Simulation summary

r²SCAN+rVV10 gives a (3 0 1)-oriented surface of IrTe3 (space group Im-3) a surface energy per unit area of 0.15 J/m².

r²SCAN+U gives BaPb2F6 (space group I4/mmm) a heat of formation of -3.11 eV atom⁻¹.

r²SCAN gives Co8Mn7CrS16 (space group P2) a heat of formation of -0.77 eV atom⁻¹.

HSE gives CaNb2O4 (space group Cmm2) a computed smallest direct gap of 2.43 eV.

r²SCAN+D4 gives As2Se2S (space group C2/m) a density of 4.79 g/cm^3 and an E_compound − E_competing phases of 28 meV/atom.

r²SCAN+U+rVV10 predicts that neutral V_O in CoAl2O4 (space group P4_122) (O-rich) has a defect formation enthalpy ΔH_f of 6.32 eV.

r²SCAN+rVV10 predicts that Ti2O2(SO4)(OH)2·2H2O (space group C2/c) has an E_ST (electron) of 1.28 eV, a separation between the self-trapped electron level and the bottom of the conduction band of 2.76 eV and a depth of the self-trapped electron level on Ti of 2.76 eV.

r²SCAN gives NaCrTiO4 (space group Pmc2_1) a net magnetization of 0.00 μB/atom.

r²SCAN+rVV10 predicts that SiHSF (space group Pm) has a density of 1.97 g/cm^3 and an E_coh of 4.11 eV atom⁻¹.

r²SCAN, at 300 K with vibrations gives CaGe2O5 (space group C2/c) a r2SCAN volume at 300 K including vibrational effects of 11.10 Å3/atom. In the lab, CaGe2O5 (P1) shows a volume of 11.28 Å³/atom (diffraction).

r²SCANh predicts that Ag8Cu8Al16GeS31 (space group Cm) has a computed bandgap energy of 2.13 eV.

G0W0 with the Bethe-Salpeter equation (from r²SCAN) predicts that Li12Mo6O23Se (space group P1) has a computed optical gap E_opt from G_0W_0 plus the Bethe-Salpeter equation of 2.96 eV, a lowest direct exciton energy (G0W0+BSE) of 3.00 eV and a computed electron–hole binding energy counted in the optical gap E_opt of 2.66 eV.

r²SCAN predicts that a (2 1 0)-oriented surface of Rh2ZnGe (space group Fm-3m) has a workfunction of 4.55 eV.

r²SCAN gives Ta2PdAl3 (space group P63/mmc) a heat of formation of -0.58 eV atom⁻¹.

r²SCAN predicts that La2N2S (space group C2/c) has a r2SCAN electronic dielectric constant of 8.39.

DD-r²SCANH with spin-orbit coupling predicts that Li2MoO4 (space group Fd-3m) has a computed bandgap energy of 6.98 eV.

r²SCAN gives Ni5Ta3O12 (space group R-3) a cell volume per atom of 10.7 Å3/atom.

r²SCAN+rVV10 gives Rb2BiInS4 (space group P2/c) a shear modulus μ of 25 GPa and an E-modulus of 64 GPa.

r²SCAN predicts that Sr2Pt2Al (space group Immm) has a computed bandgap energy of 0.00 eV.

r²SCAN+rVV10 predicts that the (112) surface of wulfenite (PbMoO4) (space group I41/a) has a surface energy per unit area of 0.48 J/m².

r²SCAN predicts that PbZr3O8 (space group I-42m) has a cell volume per atom of 11.7 Å3/atom.

r²SCAN predicts that Hf3Zn5 (space group R-3m) has a cell volume per atom of 16.6 Å3/atom.

HSE predicts that Cd21PtSe22 (space group P-1) has a density of 6.90 g/cm^3 and an E_compound − E_competing phases of 158 meV/atom.

r²SCAN gives a (1 1 0)-oriented surface of PdAl3 (space group Cmcm) a surface energy per unit area of 0.94 J/m².

r²SCAN predicts that CsSc4FeIrTe2 (space group P4/mmm) has a bulk modulus K of 36 GPa.

GGA-PBEsol predicts that Ti3Au4N2 (space group P-3m1) has a heat of formation of -0.98 eV atom⁻¹.

r²SCAN predicts that AlTi6O3 (space group R-3m) has a density of 4.81 g/cm^3, an E_coh of 5.81 eV atom⁻¹ and a D(E_F) of 0.32 per eV per atom.

r²SCAN gives the (109) surface of Zr6CuAu2 (space group I4/mmm) a workfunction of 3.88 eV.

HSE predicts that Ag14RhI3F12 (space group C2/m) has a computed bandgap energy of 0.42 eV.

r²SCAN predicts that the (11-2) surface of Ti4VCrC6 (space group P2/m) (slab: large) has a r²SCAN ΔE_ads(H) of -0.37 eV, a r²SCAN ΔE_ads(S) of -0.99 eV and an E_ads(H) − E_ads(S) (r2SCAN) of 0.62 eV.

r²SCAN+rVV10 predicts that the (210) surface of CdBe3Te4 (space group Pmn21) has a valence band maximum below the vacuum level of 5.50 eV.

r²SCAN gives a (2 0 1)-oriented surface of NiIrIn3 (space group P2_1/m) (remark: on (201), with the saddle 0.43 eV below the gas) a r2SCAN H2S(g) dissociative chemisorption barrier of 0.00 eV.